Calculated properties

Crystal, Symmetry, System, observed, Theory, Remark, Result
A15 triniobium aluminide, -, -, -, r²SCAN+D4, -, net magnetization 0.00 μ_B/atom
β-uranic oxide, -, -, UO3 (Pm-3m): volume 18.06 Å³/atom (diffraction), "PET-OMat (a learned potential that was trained on PBE), at its own relaxed structure and not DFT's", in space group P2_1/m, V/N 15.9 Å^3/atom
K3GdF6, P21/c, -, "a = 6.376, b = 6.592 Å (single crystal, single-crystal X-ray diffraction, on the paper's own axes)", DFT-LDA, -, unit-cell parameter a 6.168 Å; unit cell dimension b 6.447 Å; lattice constant c 10.481 Å; β 123.74 degrees
Dy4GaSbS9, Aea2, -, band gap 2.58 eV (orthorhombic), PBE0, 4f levels left out, calculated smallest direct gap 3.87 eV
Ba₂GaSe₄, P2₁/c, based on the r²SCAN-rVV10 crystal structure, band gap 1.63 eV (UV/vis/NIR diffuse reflectance), CAM-B3LYP, -, calculated band gap 4.68 eV
KYbSiS₄, P2₁, -, -, DFT (PBE), -, formation energy from the elements -1.26 eV atom⁻¹
fcc strontium, -, -, "shear modulus 6.2 GPa (α (fcc)), Young's modulus 15.7 GPa, Poisson's ratio 0.284, C11 17 GPa (from measured phonon spectra), C12 9.9 GPa (single crystal, 298 K)", HSE06+D3, -, polycrystalline shear modulus G 6.03 GPa; polycrystalline Young's modulus E 15.4 GPa; polycrystalline Poisson's ratio ν 0.278; C11 14.9 GPa; C12 9.9 GPa; C13 9.9 GPa
weissbergite (thallium antimony disulfide), P1̄, -, "smallest direct gap 1.69 eV (300 K, reflectivity)", r²SCANh, -, calculated smallest direct gap 2.24 eV
calcite-type cadmium(II) carbonate, -, -, "bulk modulus 98 GPa (powder, 295 K, X-ray P-V data to 7.3 GPa)", "revPBE, Reuss's bound, as under hydrostatic pressure", -, K0 75 GPa
inverse Heusler Fe₂CoGa, -, -, -, OFR2, -, unit-cell parameter a 5.658 Å
cementite (triiron carbide), -, -, "a = 5.085, b = 6.736, c = 4.514 Å (4 K, diffraction, on the paper's own axes)", revPBE+D3, -, unit-cell parameter a 4.983 Å; unit cell dimension b 6.651 Å; lattice constant c 4.421 Å
LiEuPSe₄, Ama2, -, optical gap 2.0 eV (at an unstated temperature), r²SCAN+D4, -, calculated band gap 0.13 eV
chalcostibite copper antimony disulphide, Pnma, -, volume 20.70 Å³/atom (diffraction), vdW-DF2, -, V/N 24.3 Å^3/atom
KIn(TeO3)2, Pnma, -, "a = 13.304, b = 5.834, c = 8.251 Å (298 K, diffraction, on the paper's own axes)", DFT (PBEsol), -, unit-cell parameter a 13.198 Å; unit cell dimension b 5.864 Å; lattice constant c 8.204 Å
SnP₂S₆, R3, -, -, OFR2, -, V/N 23.1 Å^3/atom
strontium pyroniobate, Cmc2₁, -, static permittivity 42 (at 100 kHz), HSE06+D3, -, ε(0) 41.8